crystal  theory  mean atomic volume [A^3/atom]  measured
tetradymite-type Bi2TeSe2  DFT-PBE  33.9  volume = 29.43 Å³/atom (diffraction)